Simulation summary

| Compound | Symmetry | Case | observed | Theory | Remark | Result |
|---|---|---|---|---|---|---|
| Cs2Pb2Cl5Br | Amm2, orthorhombic | - | - | r2SCAN+SOC | - | formation energy -1.7 eV atom⁻¹ |
| fluorite-type LuH2 | - | sheared by +1.5% between the [001] and [110] axes | unstrained LuH2 (Fm-3m): highest zone-centre phonon 1200 cm⁻¹ (powder, Raman spectroscopy) | HSE06 | without LO-TO splitting | maximum zone-center phonon frequency (no LO-TO splitting) 1223 1/cm |
| Ba2AlNbO6 | Fm-3m, cubic | - | - | r²SCAN | without LO-TO splitting | maximum zone-center phonon frequency (no LO-TO splitting) 762 1/cm |
| YNi2B2C | I4/mmm | -1.2% biaxial strain in the (100) plane | - | LDA | - | N(E) within ~0.2 eV of EF 0.468 states/eV per atom |
| Be2Zn4S2TeSe3 | C2 | - | - | r²SCAN | - | formation energy -0.8 eV atom⁻¹ |
| SnSiGe2 | P-4m2 | - | - | HISS | - | calculated band gap 0.9 eV |
| chalcostibite CuSbS2 | Pnma | -0.8% biaxial strain in the (001) plane | unstrained CuSbS2 (Pnma): volume 20.70 Å³/atom (diffraction) | HSE06 | - | cell volume per atom 21 A^3/atom |
| α-GeS | - | - | smallest direct gap 1.59 eV (single crystal, 295 K, photoreflectance) | DD-RSH-CAM | - | calculated direct band gap 1.776 eV |
| Zn2STe | P3m1, trigonal | - | - | Stillinger-Weber (force field) | - | cell volume per atom 24 A^3/atom |
| Hg3SeTe2 | I-4m2 | -1.5% uniaxial strain along [100] | - | LDA+SOC | doubtful: so small a gap may close between the k-points | calculated band gap 0.0 eV |
| Ca4GeP | P4/mmm, tetragonal | - | - | WC | - | N(E) within ~0.4 eV of EF 0.401 states/eV per atom |
| Ag2LiAsSe4 | I-4 | - | - | HISS+SOC | - | calculated band gap 1.9 eV |